Compound & Symmetry & System & Method & Remark & Result & experiment \\
\hline
theta-Al$_2$O$_3$ & - & -1% uniaxial strain parallel to [010] & r²SCAN & - & lattice constant a 11.86 Å; lattice constant b 2.880 Å; lattice constant c 5.619 Å; density 3.636 g/cm³; mean distance to the nearest neighbour 1.783 Å; shortest distance from Al to its first shell of neighbours 1.750 Å & Al2O3 (C2/m): a = 11.86, c = 5.63 Å (powder, X-ray diffraction, on the paper's own axes); unstrained Al2O3 (θ, monoclinic, C2/m): density = 3.56 g/cm³ \\
Nb2W5 & R-3m & - & rev-vdW-DF2 & - & density of states within about 0.2 eV of the Fermi level 0.407 states/eV per atom & - \\
H$_2$SO$_4$ & No. 15 & under 1.5 GPa pressure & rVV10 & - & lowest optical phonon at the zone centre (negative if imaginary) 53.07 cm⁻¹ & - \\
SnSi4O9 & C2 & - & GGA-PBEsol & doubtful & mean electron effective mass 1.54 m_e & - \\